Pd5B2 (space group C2/c) by DFT (r2SCAN) -> V/N 12.4 Å^3/atom; vs measured: volume 12.29 Å³/atom (diffraction)
CrGa15Si16O48 (space group Cm, monoclinic) by DFT (r2SCAN) -> V/N 11.4 Å^3/atom